Calculated properties

formula & space group & system & method & theoretical bandgap [eV] & measured \\
\hline
C30H12O4 & P-1 & at 2 GPa & DSH & 2.31 & C30H12O4 (P-1): optical gap = 2.2 eV (film, UV-vis absorption onset) \\
Sr2OTe & P4/nmm & at 6 GPa & MGGAC & 2.45 & - \\
C9Cl5N & P-1 & - & rev-vdW-DF2 & 2.56 & - \\
CsKNaAs & P-3m1 & on the lattice of CsKNaP & LDA & 0.59 & - \\